LiIn2AsTe2 (space group I-4m2) | r2SCAN | crystallographic density Dx 4.984 g cm⁻³ | ⟨dNN⟩ 2.701 Å | a 4.422 Å | unit cell dimension c 19.31 Å | mean bond length between the Li site and its 4 nearest neighbours 2.739 Å
Pb4CdSnS6 (space group P-3m1) | HSE06 | crystallographic density Dx 6.903 g cm⁻³ | ⟨dNN⟩ 2.907 Å | a 4.141 Å | unit cell dimension c 20.29 Å | mean bond length between the S site and its 6 nearest neighbours 2.930 Å
PbHg3S2Te2 (space group Amm2) | r2SCAN | crystallographic density Dx 7.531 g cm⁻³ | ⟨dNN⟩ 2.678 Å | a 4.418 Å | b 9.861 Å | unit cell dimension c 11.42 Å | mean bond length between the Pb site and its 4 nearest neighbours 2.978 Å
TaPd2Ga (space group P4/mmm) | r2SCAN | crystallographic density Dx 12.65 g cm⁻³ | ⟨dNN⟩ 2.685 Å | a 2.890 Å | unit cell dimension c 7.284 Å | mean bond length between the Ga site and its 12 nearest neighbours 2.717 Å
Ti3HfIn2 (space group P4/mmm) | r2SCAN | crystallographic density Dx 7.870 g cm⁻³ | ⟨dNN⟩ 3.000 Å | a 3.010 Å | unit cell dimension c 12.85 Å | mean bond length between the Hf site and its 8 nearest neighbours 3.013 Å
Mo2PtNi (space group I4/mmm) | r2SCAN | crystallographic density Dx 13.13 g cm⁻³ | ⟨dNN⟩ 2.633 Å | a 3.724 Å | unit cell dimension c 8.132 Å | mean bond length between the Pt site and its 12 nearest neighbours 2.716 Å
VRh2Cu (space group Ama2) | r2SCAN | crystallographic density Dx 10.25 g cm⁻³ | ⟨dNN⟩ 2.515 Å | a 4.283 Å | b 9.412 Å | unit cell dimension c 5.148 Å | mean bond length between the Cu site and its 12 nearest neighbours 2.631 Å
Mn2Ni3Cu (space group P4/mmm) | PBEsol | crystallographic density Dx 8.885 g cm⁻³ | ⟨dNN⟩ 2.472 Å | a 2.498 Å | unit cell dimension c 10.46 Å | mean bond length between the Ni site and its 12 nearest neighbours 2.488 Å
CrIr2 (space group C2/m) | PBEsol | crystallographic density Dx 18.28 g cm⁻³ | ⟨dNN⟩ 2.620 Å | a 4.572 Å | b 8.028 Å | unit cell dimension c 2.653 Å | angle between the a and c axes of the conventional cell 125.5 deg
K2AuSb (space group Cmcm) | PBEsol | crystallographic density Dx 5.021 g cm⁻³ | ⟨dNN⟩ 3.089 Å | a 10.45 Å | b 7.829 Å | unit cell dimension c 6.418 Å | mean bond length between the Sb site and its 2 nearest neighbours 2.648 Å [measured: a = 10.45 Å (single crystal, single-crystal X-ray diffraction, on the paper's own axes)]
ordered In0.5Al0.5BP2 (space group Pm) | r2SCAN | crystallographic density Dx 3.482 g cm⁻³ | ⟨dNN⟩ 2.104 Å | a 6.226 Å | b 3.596 Å | unit cell dimension c 6.458 Å | angle between the a and c axes of the conventional cell 108.7 deg
Rb4K4Se3S (space group Pm) | HSE06 | crystallographic density Dx 2.978 g cm⁻³ | ⟨dNN⟩ 3.302 Å | a 8.525 Å | b 5.130 Å | unit cell dimension c 9.783 Å | angle between the a and c axes of the conventional cell 90.38 deg
HgMnSSe (space group Cm) | HSE06 (remark: not the ground state) | crystallographic density Dx 5.871 g cm⁻³ | ⟨dNN⟩ 2.523 Å | a 15.41 Å | b 4.203 Å | unit cell dimension c 7.222 Å | angle between the a and c axes of the conventional cell 117.6 deg
MoVB4 (space group Immm) | r2SCAN | crystallographic density Dx 6.363 g cm⁻³ | ⟨dNN⟩ 1.939 Å | a 3.024 Å | b 5.248 Å | unit cell dimension c 6.253 Å | mean bond length between the Mo site and its 12 nearest neighbours 2.351 Å
LaSeS (space group Cm) | r2SCAN | crystallographic density Dx 4.895 g cm⁻³ | ⟨dNN⟩ 2.671 Å | a 14.86 Å | b 4.294 Å | unit cell dimension c 5.757 Å | angle between the a and c axes of the conventional cell 112.6 deg
Hf2Ni2Sn (space group Cmmm) | r2SCAN | crystallographic density Dx 11.46 g cm⁻³ | ⟨dNN⟩ 2.555 Å | a 4.003 Å | b 13.07 Å | unit cell dimension c 3.286 Å | mean bond length between the Hf site and its 6 nearest neighbours 2.670 Å
NaAg2GaCl6 (space group R3) | r2SCAN | crystallographic density Dx 3.798 g cm⁻³ | ⟨dNN⟩ 2.466 Å | a 6.700 Å | unit cell dimension c 17.58 Å | mean bond length between the Ga site and its 6 nearest neighbours 2.383 Å
In2AlNAs2 (space group P3m1) | r2SCAN | crystallographic density Dx 5.332 g cm⁻³ | ⟨dNN⟩ 2.270 Å | a 3.950 Å | unit cell dimension c 9.690 Å | mean bond length between the As site and its 4 nearest neighbours 2.525 Å
CuAg2SbTe4 (space group Cmmm) | r2SCAN | crystallographic density Dx 7.541 g cm⁻³ | ⟨dNN⟩ 2.858 Å | a 8.284 Å | b 11.67 Å | unit cell dimension c 4.152 Å | average distance d_avg from Ag to the 6 nearest atoms 2.931 Å
W2Ru2CN (space group Pm) | r2SCAN | crystallographic density Dx 14.16 g cm⁻³ | ⟨dNN⟩ 2.073 Å | a 4.916 Å | b 2.905 Å | unit cell dimension c 5.158 Å | angle between the a and c axes of the conventional cell 108.5 deg
In3PAsSb (space group C2221) | r2SCAN | crystallographic density Dx 5.357 g cm⁻³ | ⟨dNN⟩ 2.627 Å | a 6.199 Å | b 18.48 Å | unit cell dimension c 6.191 Å | mean bond length between the In site and its 4 nearest neighbours 2.682 Å
MgAgAs (space group P4/nmm) | r2SCAN | crystallographic density Dx 6.045 g cm⁻³ | ⟨dNN⟩ 2.712 Å | a 4.055 Å | unit cell dimension c 6.921 Å | mean bond length between the As site and its 9 nearest neighbours 2.828 Å
NaBaAgPbSe4 (space group I-4) | r2SCAN | crystallographic density Dx 5.497 g cm⁻³ | ⟨dNN⟩ 2.784 Å | a 7.521 Å | unit cell dimension c 8.452 Å | mean bond length between the Pb site and its 4 nearest neighbours 2.650 Å
Cd2HgSe3 (space group Cmc21) | r2SCAN | crystallographic density Dx 6.298 g cm⁻³ | ⟨dNN⟩ 2.658 Å | a 13.04 Å | b 7.533 Å | unit cell dimension c 7.108 Å | mean bond length between the Se site and its 4 nearest neighbours 2.664 Å
Na2LiZr3Rh3Sn3 (space group Imm2) | HSE06 | crystallographic density Dx 7.878 g cm⁻³ | ⟨dNN⟩ 2.795 Å | a 4.615 Å | b 13.85 Å | unit cell dimension c 6.541 Å | average distance d_avg from Li to the 8 nearest atoms 2.791 Å
L10 PdCu (space group P4/mmm) | r2SCAN | crystallographic density Dx 10.67 g cm⁻³ | ⟨dNN⟩ 2.581 Å | a 2.976 Å | unit cell dimension c 2.987 Å | mean bond length between the Pd site and its 12 nearest neighbours 2.713 Å
PtTa2S4Se2 (space group C2/m) | r2SCAN+D3(BJ) | crystallographic density Dx 7.694 g cm⁻³ | ⟨dNN⟩ 2.423 Å | a 12.19 Å | b 3.305 Å | unit cell dimension c 9.964 Å | angle between the a and c axes of the conventional cell 114.9 deg
ordered Rb0.5Na0.25Li0.25Br (space group P4mm) | HSE06 | crystallographic density Dx 3.112 g cm⁻³ | ⟨dNN⟩ 2.857 Å | a 5.211 Å | unit cell dimension c 10.23 Å | average distance d_avg from Li to the 5 nearest atoms 2.665 Å | average distance d_avg from Na to the 5 nearest atoms 2.825 Å
Cu3Au-type Pt3Ti | r2SCAN | crystallographic density Dx 17.44 g cm⁻³ | ⟨dNN⟩ 2.772 Å | a 3.921 Å | mean bond length between the Ti site and its 12 nearest neighbours 2.772 Å [measured: a = 3.898 Å (L1_2, 298 K)]
KS8 (space group I-4m2) | PBEsol | crystallographic density Dx 1.906 g cm⁻³ | ⟨dNN⟩ 2.074 Å | a 6.971 Å | unit cell dimension c 10.60 Å | average S-site bond length (first coordination sphere) 1.927 Å
Na6OSe2 (space group P-3m1) | r2SCAN | crystallographic density Dx 2.884 g cm⁻³ | ⟨dNN⟩ 2.418 Å | a 6.583 Å | unit cell dimension c 4.785 Å | mean bond length between the Se site and its 12 nearest neighbours 3.156 Å
HfSnS4 (space group Cmmm) | r2SCAN | crystallographic density Dx 5.158 g cm⁻³ | ⟨dNN⟩ 2.506 Å | a 8.496 Å | b 8.621 Å | unit cell dimension c 3.740 Å | mean bond length between the S site and its 3 nearest neighbours 2.541 Å